Task: estimate the DFT-PBE result for the (11-20) face of CuPt-ordered GaP0.5As0.5 (t_film = 6.0 Å).
Answer: ⟨dNN⟩ 2.375 Å, film thickness t from the outermost nuclear positions 4.547 Å and shortest nearest-neighbor distance 2.319 Å

Task: estimate the WC result for ordered Sn0.75Si0.25O2 (C2/m).
Answer: volume 11.2 Å^3/atom

Q: What does DFT-PBE give for the (010) face of ordered Hf0.5Ti0.5Si (P21/m) (t_film = 5.6 Å)?
A: The ⟨dNN⟩ is 2.503 Å, the film thickness t from the outermost nuclear positions is 3.975 Å and the shortest nearest-neighbor distance is 2.399 Å.

Task: estimate the DFT-PBEsol result for tetragonal WSi2 (I4/mmm) (with -0.5% equibiaxial strain applied parallel to (001)).
Answer: lattice constant a 3.188 Å and length of lattice vector c 7.835 Å
Measurements on unstrained WSi2 (tetragonal, I4/mmm) find a = 3.212, c = 7.88 Å.

Q: What does PBE+D3(BJ) give for C_N in GaBNP (P-6m2) (1 out of 9)?
A: The computed E_LUMO − E_HOMO is 0.186 eV.

Q: What does DFT-PBE give for the (110) surface of TiWNi2 (P4/mmm) (3.7 Å film)?
A: The vacuum work function is 3.52 eV.

Task: estimate the DFT-PBE result for Co (Fm-3m).
Answer: magnetization M 1.66 μ_B/atom
Measurements on it find a saturation moment per atom of 1.7 μB (fcc, approximate value).

Q: What does B3LYP give for Li2MnN2 (P-3m1)?
A: The computed maximum bandgap in the neighbourhood of the Fermi energy is 2.355 eV, the computed E_LUMO − E_HOMO is 2.355 eV and the largest local spin magnetic moment μ_spin is 2.721 Bohr magnetons.

Task: estimate the DFT-PBE result for C_i⁰ in Hf2TiC3 (hafnium titanium carbide) (P-3m1) (calculated in a cell of 24 atoms).
Answer: electronic DOS in a window of about ±0.4 eV centered on the Fermi energy 0.196 states/eV per atom

Q: What does PBE+D2 give for a 2D form of NbSSe (R3m) (3-layer stack)?
A: The electronic DOS in a window of about ±0.2 eV centered on the Fermi energy is 0.888 states/eV per atom.

Q: What does GFN1-xTB (tight binding) give for GaAs (gallium arsenide)?
A: The volume is 24.1 Å^3/atom.
When GaAs (F-43m) is measured, the volume is 22.59 Å³/atom (diffraction).

Task: estimate the DFT-r2SCAN result for the (11-20) face of ordered Mg0.5Zn0.5O (R3m) (t_film = 8.2 Å).
Answer: ionisation energy 5.78 eV

Q: What does DFT-PBEsol give for ordered Si1.5Ge1.5N4 (C2)?
A: The orientationally averaged electronic relative permittivity εr,∞ is 5.235 and the long-wavelength index of refraction (isotropic average) is 2.288.

Q: What does DFT-PBE give for zircon-type BNbO4?
A: The computed direct gap Eg,dir is 2.921 eV.

Q: What does DFT-PBE give for the (11-20) face of wurtzite InP (t_film = 8.4 Å)?
A: The ionisation energy is 5.39 eV.
When InP (F-43m) is measured, the ionisation energy is 5.75 eV.

Q: What does DFT-PBE give for a (10-11)-cut slab of Sb (thickness ≈ 11 Å)?
A: The lattice constant a is 4.380 Å, the b lattice parameter is 8.092 Å, the ⟨dNN⟩ is 2.968 Å and the height difference Δz between the highest and lowest atoms is 8.948 Å.

Q: What does DFT-r2SCAN give for Sn substituting for Ge in WSiGe (Cmmm) (8.33% Sn)?
A: The electronic DOS in a window of about ±0.4 eV centered on the Fermi energy is 0.160 states/eV per atom.

Task: estimate the DFT-PBE result for AlScB2N4 (P3m1).
Answer: volume 9.2 Å^3/atom

Task: estimate the DFT-r2SCAN result for a neutral Al-on-P antisite (site 2 of 2) in Al3AsP2 (P3m1) (24-atom cell).
Answer: mean radial displacement of the defect's first coordination shell (positive outward) 0.161 Å and maximum change in position of a host atom 0.220 Å

Task: estimate the r²SCAN+rVV10 result for the (100) face of LaPd2Sb2 (lanthanum palladium antimonide) (P4/nmm) (t_film = 7.1 Å).
Answer: vacuum work function 4.22 eV

Task: estimate the DFT-PBE result for the (110) face of cubic InN (t_film = 10.6 Å) (remark: doubtful: it includes the strain energy of another functional's geometry).
Answer: E_surf 1.30 J m-2

Q: What does SevenNet-l3i5 (machine-learned potential) give for Ba3SiO5 (I4/mcm)?
A: The volume is 17.3 Å^3/atom.
As measured, Ba3SiO5 (I4/mcm) has a volume of 16.62 Å³/atom (diffraction).

Task: estimate the DFT-PBEsol result for Pd substituting for Co in TaMoCo2 (Cmmm) (6.25% Pd).
Answer: electronic DOS in a window of about ±0.4 eV centered on the Fermi energy 0.940 states/eV per atom

Q: What does DFT-r2SCAN give for a 2D form of ordered HfS0.5Se1.5 (C2/m) (1 ML)?
A: The ionisation energy is 5.93 eV.

Task: estimate the PBE+D3(BJ) result for a 2D form of ordered Mg0.5Zn0.5Cl2 (C2/m) (2-layer stack).
Answer: cleaving energy 0.21 J m-2

Q: What does rev-vdW-DF2 give for Fe_Mg in MgIn2Se4 (magnesium indium selenide) (R-3m) (1 out of 4) (remark: doubtful)?
A: The total spin moment per cell is 4.075 Bohr magnetons.

Task: estimate the DFT-PBE result for a (110)-cut slab of intermetallic NiPt (~12 Å thick ({100} of the parent cubic lattice), outermost Pt replaced by Si).
Answer: ⟨dNN⟩ 2.510 Å, height difference Δz between the highest and lowest atoms 9.425 Å and minimum distance d_min from a substitution site to any atom in the rest of the slab 2.369 Å

Q: What does PBE+D3(BJ) give for MoPBr (R3m)?
A: The volume is 18.2 Å^3/atom.

Q: What does DFT-PBEsol give for ordered Sn0.3Ge0.4Si0.3 (Cm) (remark: doubtful: it includes the strain energy of another functional's geometry)?
A: The formation energy per atom is 0.09 eV per atom.

Task: estimate the DFT-HSE06 result for V_In⁰ (site 5 of 7) in ordered In0.875Ga0.125N (P3m1) (calculated in a cell of 48 atoms).
Answer: total spin moment per cell 3 Bohr magnetons and largest local spin magnetic moment μ_spin 0.543 Bohr magnetons

Q: What does DFT-PBEsol give for a neutral B interstitial in TiCo2NiSi5 (Imm2) (36-atom cell)?
A: The maximum change in position of a host atom is 2.713 Å.

Task: estimate the DFT (LDA) result for RuCo2NiSi8 (ruthenium cobalt nickel silicide) (P4/mmm).
Answer: electronic DOS in a window of about ±0.4 eV centered on the Fermi energy 0.371 states/eV per atom